Simulation summary

| Compound | System | Functional | Computed electronic band gap [eV] | lab value |
|---|---|---|---|---|
| rhombohedral B$_4$C | on the r2SCAN structure | HSE06 | 2.53 | band gap 2.09 eV (boron carbide, exact stoichiometry not stated; later revised value) |
| rock-salt CaTe | - | AM05 | 1.42 | optical gap 4.1 eV |